First-principles data

Compound; Space group; Case; Functional; Remark; Result; measured
RhNi3Al4; Im-3m; -; DFT (PBEsol); -; bulk modulus K 181 GPa; -
BaSm2O3; P-3m1, #164; on the lattice of BaLa2O3; DFT (PBEsol); without LO-TO splitting; top zone-centre optical mode 290 cm⁻¹; -
Bi2PbSnO6; R-3; -; DFT (PBEsol); -; direction-averaged n(0) 2.449; -
Pb2CdS2Se; Cm; -; DFT (PBEsol); -; cell volume per atom 25.6 A^3/atom; -
TiAsTe; C2/m, #12; -; DFT (PBEsol); doubtful: it relaxed to a cell whose proportions differ from the given one's by over 8%; cell volume per atom 19.5 A^3/atom; TiAsTe (Immm): volume 20.00 Å³/atom (153 K, diffraction)
Ag2CdSiSe4; I-42m; -0.5% uniaxial strain along [001]; B3LYP+SOC; -; minimum optical phonon frequency ω_min at the Γ point (imaginary modes negative) 37.06 cm⁻¹; -
AgZn2InO4; I-42m; -; HISS; -; theoretical direct band gap 2.054 eV; -
SrS4; P2/m, #10; -; HSE06 hybrid DFT; doubtful: it relaxed to a cell whose proportions differ from the given one's by over 8%; theoretical band-gap energy 0.00 eV; -
Mg2GeSe4; Fd-3m, #227; at 1.5 GPa; PBE0; -; theoretical direct band gap 0.932 eV; Mg2GeSe4 (orthorhombic, Pnma) at ambient pressure: band gap 2.02 eV (single crystal)
Pb3ZnSTe3; Amm2, #38; -; DFT (PBEsol); -; cell volume per atom 30.9 A^3/atom; -
ordered Nb2In0.5Al0.5C; P-6m2, #187; -; SCAN; -; cell volume per atom 15.0 A^3/atom; -
CuZr2As3; P-4m2, #115; -; PET-OMat-S (machine-learned potential); -; "shear modulus (VRH average) 30.95 GPa; Hill Young's modulus E_H 84.62 GPa; second-order elastic constant C11 152.9 GPa; second-order elastic constant C12 80.60 GPa; second-order elastic constant C13 90.23 GPa; second-order elastic constant C33 128.6 GPa"; -
BAl3PSb3; R3m; -; r2SCAN meta-GGA; -; cell volume per atom 25.1 A^3/atom; -
ordered Mg0.8Zn0.2S0.4Te0.4Se0.2; Cm, #8; -; r2SCAN meta-GGA; -; static dielectric constant ε_0 7.5; -
Ba6TiO8; Fm-3m; -; DFT (PBEsol); -; cell volume per atom 19.6 A^3/atom; -
ordered LaAlSe1.5S0.5; Cm, #8; -; BEEF-vdW; -; average electron effective mass 0.54 m_0; -